r²SCAN+rVV10 predicts that Hf1 Ni3 (Pmmn, No. 59) has an atomic volume of 13 Å3/atom.
r2SCAN meta-GGA gives Pd2 Sr1 Zn2 (I4/mmm, No. 139) an atomic volume of 20 Å3/atom.
r2SCAN meta-GGA predicts that C1 Ga2 Ti6 (P3̄m1, No. 164) has an atomic volume of 15 Å3/atom.
r²SCAN+rVV10 gives tungsten sulfoselenide (P3̄m1, No. 164) an atomic volume of 19 Å3/atom.
GGA-PBEsol gives Mo3 Te3 Tl1 (P6₃/m, No. 176) an atomic volume of 25 Å3/atom. Experiment gives it a volume of 25.20 Å³/atom (diffraction).
r²SCANh predicts that Bi17 In6 O36 Sc1 (P1, No. 1) has an atomic volume of 16 Å3/atom.
r2SCAN meta-GGA predicts that titanium dioxide(B) (C2/m, No. 12) has an atomic volume of 12 Å3/atom. When TiO2 (P42/mnm) is measured, the volume is 10.41 Å³/atom (diffraction).
r2SCAN meta-GGA gives Al6 Mg4 O12 S1 (I4̄3m, No. 217) an atomic volume of 14 Å3/atom.